First-principles data

In experiments on Ga2O3 (R-3c), the bulk modulus is 220 GPa (powder, synchrotron X-ray diffraction in a diamond-anvil cell). When α-gallia is calculated with DFT-r2SCAN, the bulk modulus K is 235 GPa.
We ran DFT-r2SCAN on monoclinic LiBH₃ (space group C2/m, #12) and found that its net magnetic moment μ is 0.00 Bohr magnetons per atom.